Calculated properties

Within r²SCAN, Heusler Co2ZnGe is found to have a maximum magnetic moment on an individual atom of 0.76 μ_B, a magnetisation μ0M of 0.00 T, a magnitude of the spin polarization at the Fermi level of 0.0 % and an energy advantage of parallel spin alignment over the best alternative arrangement of -33 meV per magnetic atom. Within PBE+U, Cu2MnF6 [P2_1/c, No. 14] is found to have a maximum magnetic moment on an individual atom of 4.12 μ_B, a magnetisation μ0M of 0.00 T and an energy advantage of parallel spin alignment over the best alternative arrangement of -61 meV per magnetic atom. Cr5S3Cl4 [Cm, No. 8] was studied in r²SCAN+rVV10, where its maximum magnetic moment on an individual atom equals 3.43 μ_B, its magnetisation μ0M equals 0.00 T, its magnitude of the spin polarization at the Fermi level equals 0.0 % and its energy advantage of parallel spin alignment over the best alternative arrangement equals -44 meV per magnetic atom. Within r²SCAN, LiFe4GaO8 [R3m, No. 160] is found to have a maximum magnetic moment on an individual atom of 3.86 μ_B, a magnetisation μ0M of 0.82 T and an energy advantage of parallel spin alignment over the best alternative arrangement of -250 meV per magnetic atom. As measured, Li0.5Fe2Ga0.5O4 (alloy) has a saturation moment per atom of 0.4 μB (78 K, quenched from 900 °C). CuPt11O16 [P-42m, No. 111] was studied in r²SCAN (remark: the magnetic order is undecided), where its maximum magnetic moment on an individual atom equals 0.22 μ_B, its magnetisation μ0M equals 0.04 T, its magnitude of the spin polarization at the Fermi level equals 18 % and its energy advantage of parallel spin alignment over the best alternative arrangement equals 0.0 meV per magnetic atom. SrFe2TeF4 [C2, No. 5] was studied in r²SCAN+U, where its maximum magnetic moment on an individual atom equals 3.38 μ_B, its magnetisation μ0M equals 0.00 T and its energy advantage of parallel spin alignment over the best alternative arrangement equals -35 meV per magnetic atom. Within r²SCAN+rVV10, NiMn2VO6 [P1, No. 1] is found to have a maximum magnetic moment on an individual atom of 3.73 μ_B, a magnetisation μ0M of 0.60 T and an energy advantage of parallel spin alignment over the best alternative arrangement of -51 meV per magnetic atom. Within HSE, Fe3(PO4)2 [P2_1/c, No. 14] is found to have a maximum magnetic moment on an individual atom of 3.43 μ_B, a magnetisation μ0M of 0.00 T and an energy advantage of parallel spin alignment over the best alternative arrangement of -6 meV per magnetic atom. Within r²SCAN, Cr2PN3 [Cmc21] is found to have a maximum magnetic moment on an individual atom of 2.85 μ_B, a magnetisation μ0M of 0.00 T and an energy advantage of parallel spin alignment over the best alternative arrangement of -386 meV per magnetic atom. Fe5Sc3O12 [P1, No. 1] was studied in GGA-PBE, where its maximum magnetic moment on an individual atom equals 3.67 μ_B, its magnetisation μ0M equals 0.80 T and its energy advantage of parallel spin alignment over the best alternative arrangement equals -256 meV per magnetic atom. CrS [I4/m, No. 87] was studied in HSE06+D3, where its maximum magnetic moment on an individual atom equals 3.29 μ_B and its magnetisation μ0M equals 0.00 T. Experimentally, CrS (C2/c) has an ordered moment of 3.4 μB (for Cr, 77 K). Sc4Fe2AlSi3 [Cm, No. 8] was studied in r²SCAN, where its maximum magnetic moment on an individual atom equals 1.90 μ_B, its magnetisation μ0M equals 0.00 T, its magnitude of the spin polarization at the Fermi level equals 12 % and its energy advantage of parallel spin alignment over the best alternative arrangement equals -71.2 meV per magnetic atom. Within r²SCAN, LiCrO2 [Fd-3m, No. 227] is found to have a maximum magnetic moment on an individual atom of 2.38 μ_B, a magnetisation μ0M of 0.00 T and an energy advantage of parallel spin alignment over the best alternative arrangement of -63.4 meV per magnetic atom. Experimentally, LiCrO2 (R-3m) has an ordered moment of 2.68 μB (for Cr, neutron diffraction). Mn2O3 [R-3, No. 148] was studied in r²SCAN, where its maximum magnetic moment on an individual atom equals 3.91 μ_B, its magnetisation μ0M equals 0.00 T and its energy advantage of parallel spin alignment over the best alternative arrangement equals -80 meV per magnetic atom. In the lab, Mn2O3 (Pbca) shows an ordered moment of 3.5 μB (for Mn, 2 K, neutron powder diffraction). Fe9Ge3O16 [C2, No. 5] was studied in r²SCAN, where its maximum magnetic moment on an individual atom equals 3.55 μ_B, its magnetisation μ0M equals 1.11 T, its magnitude of the spin polarization at the Fermi level equals 100 % and its energy advantage of parallel spin alignment over the best alternative arrangement equals -72.5 meV per magnetic atom. Within r²SCAN, CrVS4 [C2/m, No. 12] (remark: the magnetic order is undecided) is found to have a maximum magnetic moment on an individual atom of 2.66 μ_B, a magnetisation μ0M of 0.27 T and an energy advantage of parallel spin alignment over the best alternative arrangement of 0.0 meV per magnetic atom.